{"compound": "rhombohedral CuSnAsTe", "space_group": "R3m, No. 160", "method": "vdW-DF-cx", "density of states within about 0.2 eV of the Fermi level [states/eV per atom]": 0.222, "mean Fermi velocity [10⁵ m/s]": 4.540}
{"compound": "spinel CdGa2O4", "method": "HSE03", "calculated band gap [eV]": 3.17, "experimental value": "band gap 3.5 eV (powder, diffuse reflectance)"}
{"compound": "rhombohedral Al4Sb3As", "space_group": "R-3m, No. 166", "system": "at 6 GPa", "method": "r2SCAN+SOC", "volume [Å³/atom]": 20.6}
{"compound": "Ta2CN", "space_group": "P3m1", "system": "-3% biaxial strain in the (0001) plane", "method": "r2SCAN", "density of states within about 0.2 eV of the Fermi level [states/eV per atom]": 0.520, "mean Fermi velocity [10⁵ m/s]": 3.928, "mean in-plane stress, positive in tension [GPa]": -10.16}
{"compound": "cubic MgZrRhCu", "space_group": "F-43m, No. 216", "method": "PET-OMat-S (machine-learned potential)", "shear modulus (Hill average) [GPa]": 35.77, "Young's modulus (Hill average) [GPa]": 97.48, "elastic constant C11 [GPa]": 148.0, "elastic constant C12 [GPa]": 103.5, "elastic constant C44 [GPa]": 49.22, "Poisson's ratio (Hill average)": 0.363}
{"compound": "orthorhombic V5Mo3", "space_group": "Cmmm, No. 65", "method": "HSE06", "volume [Å³/atom]": 13.9}
{"compound": "tetragonal Co3CuAl2", "space_group": "P4mm, No. 99", "system": "+3% (001) biaxial strain, out-of-plane dimension fixed", "method": "LDA", "density of states within about 0.2 eV of the Fermi level [states/eV per atom]": 0.778, "spin polarisation near the Fermi level [%]": -32.88, "largest spin moment on one atom [μB]": 1.325}
{"compound": "hcp Ru", "space_group": "P6_3/mmc, No. 194", "system": "+1.5% uniaxial deformation along [0001]", "method": "LDA", "density of states within about 0.2 eV of the Fermi level [states/eV per atom]": 0.781, "mean Fermi velocity [10⁵ m/s]": 6.715, "uniaxial stress, positive in tension [GPa]": 9.473}
{"compound": "cubic W3Ga", "space_group": "Pm-3n, No. 223", "method": "r2SCAN", "remark": "without LO-TO splitting", "top optical phonon [cm-1]": 258}
{"compound": "rhombohedral RbSnAs", "space_group": "R3m, No. 160", "method": "PBEsol", "lowest optical phonon at the zone centre (negative if imaginary) [cm⁻¹]": 60.68, "mean lattice thermal conductivity at 300 K [W/(m K)]": 2.849, "lattice thermal conductivity across the c axis at 300 K [W/(m K)]": 3.214, "lattice thermal conductivity along the c axis at 300 K [W/(m K)]": 2.118, "mean lattice thermal conductivity at 300 K with a single isotope of each element [W/(m K)]": 2.901}
{"compound": "rhombohedral CuAgS2C2O6F6", "space_group": "R3, No. 146", "method": "r2SCAN+D3(BJ)", "density [g/cm³]": 3.268, "mean distance to the nearest neighbour [Å]": 1.503, "lattice constant a [Å]": 5.054, "mean distance from Ag to its 6 nearest neighbours [Å]": 2.482, "mean distance from Cu to its 6 nearest neighbours [Å]": 2.257}
{"compound": "In3GaAlP5", "space_group": "Cm", "method": "PBEsol", "remark": "without LO-TO splitting", "top optical phonon [cm-1]": 419}
{"compound": "tetragonal Ca4AsSeSCl", "space_group": "I-4m2, No. 119", "system": "-0.5% uniaxial deformation along [100]", "method": "PBEsol", "lowest optical phonon at the zone centre (negative if imaginary) [cm⁻¹]": 89.39}
{"compound": "trigonal AlB2Sb3", "space_group": "P3m1, No. 156", "method": "r2SCAN", "remark": "doubtful: the gap is so narrow that the bands may be crossed or inverted", "calculated band gap [eV]": 0.07}
{"compound": "monoclinic Ga3SnCN3", "space_group": "Pm, No. 6", "method": "r2SCAN", "calculated smallest direct gap [eV]": 1.071}
{"compound": "rhombohedral SnS2", "space_group": "R-3m, No. 166", "system": "under uniaxial strain of +4.5% in the [1-100] direction, other dimensions fixed", "method": "r2SCAN+D3(BJ)", "remark": "without LO-TO splitting", "top optical phonon [cm-1]": 347, "experimental value": "unstrained SnS2 (P-3m1): highest zone-centre phonon 339 cm⁻¹ (single crystal, room-temperature far-infrared reflectivity)"}